DFT results

Calculations on ScRh2Si2 in I4/mmm, tetragonal with LDA yield a cell volume per atom of 15 A^3/atom.
Calculations on Ti3Ir2Pt in P4/mmm, tetragonal (-2.4% biaxial strain in the (001) plane) with mBEEF yield a cell volume per atom of 14 A^3/atom.
Calculations on Cd3ZnTe3S in Pmm2, orthorhombic (+1% uniaxial strain along [001]) with HSE06 yield a cell volume per atom of 31 A^3/atom.
With PBEsol, we obtain for NaGaO2 in R-3m a cell volume per atom of 12 A^3/atom. Measurements on NaGaO2 (Pna21) find a volume of 13.12 Å³/atom (diffraction).
Calculations on Cu2ZnTiS4 in I-42m with N12 yield a cell volume per atom of 18 A^3/atom.
Calculations on InGa2P3 in I-4m2, tetragonal (-3% biaxial strain in the (001) plane) with r²SCAN yield a cell volume per atom of 21 A^3/atom.
With MACE-MPA-0 (machine-learned potential), we obtain for Ti2AlN MAX phase (+2% uniaxial strain along [1-100]) a cell volume per atom of 13 A^3/atom.
Calculations on Nb3V3AlSn in R3, rhombohedral with PBEsol yield a cell volume per atom of 16 A^3/atom.
With HSE06, we obtain for MgPt5P in P4/mmm, tetragonal a cell volume per atom of 15 A^3/atom.
With LDA, we obtain for Ti3Mo3Ge2Si in P-62m, hexagonal (+2% uniaxial strain along [0001]) a cell volume per atom of 15 A^3/atom.
Calculations on Lu6CoRhNi4 in I4/mmm, tetragonal with PBEsol yield a cell volume per atom of 17 A^3/atom.
With PET-OMat-S (machine-learned potential), we obtain for Al5N2As3 in Imm2, orthorhombic a cell volume per atom of 17 A^3/atom.
Calculations on KBr2 in C2/m, monoclinic (+4.5% biaxial strain in the (100) plane) with AM05 yield a cell volume per atom of 43 A^3/atom.
With r²SCAN, we obtain for NbW in Cmmm, orthorhombic (at 10 GPa) a cell volume per atom of 16 A^3/atom.
Calculations on Sc2RuAgC in P4/mmm, tetragonal with PBEsol yield a cell volume per atom of 16 A^3/atom.
Calculations on LiHg2BSe4 in I-4, tetragonal (-3% biaxial strain in the (001) plane) with PBEsol yield a cell volume per atom of 22 A^3/atom.
With HSEsol, we obtain for PdAu4In in P-1, triclinic a cell volume per atom of 17 A^3/atom.
With PET-OMat-S (machine-learned potential), we obtain for K2Mg2PSb in P4mm, tetragonal a cell volume per atom of 29 A^3/atom.
With PBEsol, we obtain for CaTiCu2 in P4/mmm a cell volume per atom of 17 A^3/atom.
Calculations on Rb2CdF4 in I4/mmm, tetragonal (+1.6% biaxial strain in the (001) plane) with LDA yield a cell volume per atom of 18 A^3/atom.
Calculations on NaTl2GaF6 in P-3m1, trigonal with PBEsol yield a cell volume per atom of 18 A^3/atom.
Calculations on MgHg2Zn3S6 in P3m1, trigonal (at 1 GPa) with PET-MAD-S 1.6 (machine-learned potential) yield a cell volume per atom of 22 A^3/atom.
With HSE06, we obtain for SrCa3Zn2 in P4mm, tetragonal a cell volume per atom of 33 A^3/atom.
Calculations on CsSbTe2 in R3m with HSE06 yield a cell volume per atom of 39 A^3/atom.